NiB in Cmcm, -2.4% biaxial strain in the (100) plane by r2SCAN => volume 8 Å³ per atom [experimental value: unstrained NiB (Cmcm): volume 8.02 Å³/atom (diffraction)]
B2 nickel monoaluminide in Pm-3m by PBEsol (remark: without LO-TO splitting) => highest zone-center phonon frequency 304 cm⁻¹